We ran PBEsol on Al2O3: α-Al2O3 with 2 N added and 1 O removed, in charge state −2, structure 2a497b and found that its E − E_initial is -2.05 eV.

When the (010) surface of TlCuBeSe2 (Cmme) is calculated with HSE06, with the vacuum from r2SCAN+rVV10, the ionization energy I from DFT-HSE06 is 3.96 eV and the depth of the HSE06 conduction band edge below the vacuum level at the most stable surface is 2.38 eV.

When SrBeSi (No. 74) is calculated with DFT (r2SCAN), the maximum local moment m_max is 0.04 μB, the μ0M is 0.04 T, the Fermi-level spin polarization magnitude is 24 % and the energy of the lowest non-ferromagnetic order relative to the ferromagnetic state is 4.2 meV per magnetic atom.

When Ti₂CCl₂ (No. 166) is calculated with r2SCAN+rVV10, the E_f is -1.66 eV/atom.

In experiments on Lu2S3 (corundum, R-3c), the band gap is 3.18 eV. When Lu₂S₃ (No. 62) is calculated with hybrid DFT (HSE06), the theoretical electronic band gap is 1.48 eV.

We ran DFT (PBE) on the (110) surface of potarite (PdHg) (P4/mmm) and found that its E_surf is 0.73 J m-2.

We ran hybrid DFT (HSE06) on K₂NaP (No. 194) and found that its theoretical direct band gap is 1.04 eV.

We ran a calculation of effective masses (r2SCAN on HSE06+D3's structure, without spin-orbit coupling) on nadorite (PbSbO₂Cl) and found that its mh* along the lightest direction is 0.66 m_e, its highest hole effective mass in any crystal direction is 4.76 m_e, its splitting between the top two valence bands at the VBM is 1.61 eV, its minimum CB to CB+1 separation ΔE_min around the CBM is 0.57 eV and its smallest separation ΔE_min to the next band for near-edge hole states is 1.15 eV.

When YbC2 (I4/mmm) is measured, the formation enthalpy is -17.9 kcal/mol (298.15 K). When tetragonal YbC₂ is calculated with r2SCAN+rVV10, the E_f is -0.31 eV/atom.

Measurements on NbSe2Cl2 (P-1) find a volume of 23.68 Å³/atom (diffraction). We ran HSE06+D3 on NbSe₂Cl₂ (No. 12) and found that its atomic volume is 22.0 Å3/atom.

We ran DFT (r2SCAN) on Li₇Mg₂Ga₇O₁₆ (No. 10) and found that its magnetic moment is 0.00 μ_B/atom.

When YTeBr (No. 59) is calculated with r2SCAN+D4, the layer exfoliation energy is 9.7 meV Å⁻².

We ran DFT (r2SCAN) on InSe: monolayer InSe with 3 S added and 1 Se removed, structure 2ef9c7 and found that its E − E_initial is -2.62 eV.

We ran DFT (PBE) on the (0001) surface of 1T-CoS₂ (NM calculation) and found that its E_surf is 0.16 J m-2.

We ran r2SCAN+rVV10 on the (0001) surface of SrCu (P63/mmc) and found that its workfunction is 2.84 eV.

We ran HSE06, with the vacuum from r2SCAN+rVV10 on the (1 0 0) surface of WSI (No. 216) and found that its ionization energy I from DFT-HSE06 is 5.13 eV and its depth of the HSE06 conduction band edge below the vacuum level at the most stable surface is 2.98 eV.

We ran DFT (r2SCAN) on Ho₂NiTe₂ (No. 115) and found that its E_f is -1.09 eV/atom.

When MnCu₅Be₂ (No. 139) is calculated with DFT (r2SCAN) (remark: the magnetic order is undecided), the maximum local moment m_max is 3.94 μB, the μ0M is 0.56 T, the Fermi-level spin polarization magnitude is 1 % and the energy of the lowest non-ferromagnetic order relative to the ferromagnetic state is 3.2 meV per magnetic atom.

When CaMg₂N₂ (No. 164) is calculated with DFT (r2SCAN), the E_f is -0.98 eV/atom.

We ran DFT (r2SCAN) on an O interstitial (Oᵢ) in Dy-123 (Ba₂DyCu₃O₆) (remark: 4f moments left out) and found that its O binding energy (one added atom) is 1.12 eV, its lattice volume expansion due to a single oxygen interstitial is 0.2 Å³, its change in total magnetization of the cell upon insertion of one O atom is 0.00 μB and its unsigned volume change induced by one extra oxygen atom is 0.2 Å³.

We ran r2SCAN+rVV10 on YGaF₆ (No. 148) and found that its conduction-band density of states effective mass is 0.58 m_e, its electron effective mass in the lightest direction is 0.57 m_e, its largest principal value of the conduction-band effective mass tensor is 0.60 m_e, its energy separation to the next conduction band at the CBM is 1.71 eV, its m*_DOS,h is 21.62 m_e and its mh* along the lightest direction is 7.68 m_e.

We ran DFT (LDA) on CoNiP (No. 62) and found that its ρ is 8.04 g/cm³ and its electronic density of states at the Fermi level N(EF) is 0.26 per eV per atom.

When enargite-type Cu₃PS₄ is calculated with hybrid DFT (HSE06), the theoretical direct band gap is 2.37 eV.

We ran DFT (r2SCAN) on the (001) surface of BaAl2Ge2 (I4/mmm) and found that its workfunction is 1.42 eV.

When aluminum-doped 4H-SiC with a doping concentration of 10^17.8 cm⁻³, annealed at 1200 °C after growth at 1450 °C, an anion share of 1 and a hydrogen pressure of 10^−1 bar is calculated with HSE06 defect energies in mass action (remark: hydrogen from H2 or its compound with the anion, whichever gives it the lower chemical potential; in holes, at the solubility limit), the log10 doping limit (cm⁻³) is 17.98.

We ran DFT (r2SCAN) on TlBiF₈ (No. 65) and found that its conduction-band density of states effective mass is 1.31 m_e, its electron effective mass in the lightest direction is 1.05 m_e, its largest principal value of the conduction-band effective mass tensor is 1.53 m_e, its energy separation to the next conduction band at the CBM is 3.20 eV, its m*_DOS,h is 8.59 m_e and its mh* along the lightest direction is 2.68 m_e.

When ZrGeTe (No. 139) is calculated with DFT (r2SCAN), the E_f is -0.88 eV/atom.

We ran DFT (r2SCAN) on the (1 0 1) surface of Zr₂Ni₂SnSb (No. 115) (remark: on the Zr side of (101), nearest to Ni and Zr) and found that its r²SCAN co-adsorption energy of adjacent CH₄ fragments is -1.02 eV.

When Pt₇AuO₁₆ (No. 12) is calculated with DFT (r2SCAN), the atomic volume is 10.8 Å3/atom.

As measured, CdV2O6 (C2/m) has a density of 4280 kg/m³. We ran r2SCAN+rVV10 on brannerite CdV₂O₆ and found that its ρ is 4.89 g/cm³, its formation energy ΔEcp relative to the most competing phases is -25 meV per atom and its cohesive energy per atom is 5.49 eV/atom.

When the (001) surface of KHf3Sb2 (P4/mmm) is calculated with r2SCAN+rVV10, the E_surf is 0.51 J m-2.

We ran DFT (PBEsol) on YAuSi (No. 186) and found that its magnetic moment is 0.00 μ_B/atom.